| crystal | space group | system | measured | theory | remark | result |
|---|---|---|---|---|---|---|
| AlB2-type magnesium diboride | P6/mmm | - | Debye temperature 1050 K (fitted between 20 and 50 K, from the heat capacity's T³ term, on a powder) | GGA-PBEsol | - | elastic Debye temperature 1037 K |
| AgNi3N | Pm-3m | biaxially strained by +3% in the (001) plane | - | DFT-LDA | - | net magnetic moment 0.0 μB per atom |
| In | Cmcm | - | - | HSE | doubtful | mean Fermi velocity 15.92 10⁵ m/s |
| MoO3-II | P21/m | - | MoO3 (alpha, orthorhombic layered, Pnma): highest zone-centre phonon 992 cm⁻¹ (300 K, micro-Raman) | DFT-LDA | without LO-TO splitting | highest zone-center phonon frequency 1036 cm⁻¹ |